Calculated properties

Calculations on Na<sub>2</sub>CdGe<sub>2</sub>S<sub>6</sub> (#9) with GGA-PBEsol yield a lattice constant a of 7.306 Å, a b lattice parameter of 12.636 Å, a unit-cell edge length c of 11.546 Å and an interaxial angle β of 99.15 degrees.

With BEEF-vdW, we obtain for NaYTe<sub>4</sub>O<sub>10</sub> (#133) a lattice constant a of 9.110 Å and a unit-cell edge length c of 13.747 Å. In experiments on it, a = 8.934, c = 13.485 Å (298 K, diffraction).

Calculations on perovskite RbCoF<sub>3</sub> with AM05 yield a lattice constant a of 4.104 Å. Experimentally, it has a = 4.127 Å.

With revPBE+D3, we obtain for orthorhombic SnS (#62) a lattice constant a of 11.063 Å, a b lattice parameter of 3.986 Å and a unit-cell edge length c of 4.200 Å. Experimentally, SnS (Pnma) has a = 11.19, b = 3.98, c = 4.33 Å (295 K, synchrotron powder XRD, on the paper's own axes).

Calculations on delta-Er<sub>2</sub>S<sub>3</sub> (#11) with GGA-PBE yield a lattice constant a of 10.113 Å, a b lattice parameter of 3.993 Å, a unit-cell edge length c of 17.552 Å and an interaxial angle β of 98.61 degrees.

With DFT-LDA, we obtain for Gd<sub>3</sub>Ga<sub>5</sub>O<sub>12</sub> garnet a lattice constant a of 12.220 Å. In experiments on it, a = 12.384 Å (garnet, single crystal).

Calculations on monoclinic Ga2S3 (Cc) with HSE06+D3 yield a lattice constant a of 11.003 Å, a b lattice parameter of 6.342 Å, a unit-cell edge length c of 6.980 Å and an interaxial angle β of 121.15 degrees. Experiment gives it a = 11.127, b = 6.412, c = 7.038 Å (monoclinic alpha'-Ga2S3, 300 K, powder XRD, on the paper's own axes).

With RPBE, we obtain for CsCu2I3 (Cmcm) a lattice constant a of 10.517 Å, a b lattice parameter of 14.628 Å and a unit-cell edge length c of 6.691 Å. As measured, it has a = 10.548, b = 13.172, c = 6.097 Å (diffraction, on the paper's own axes).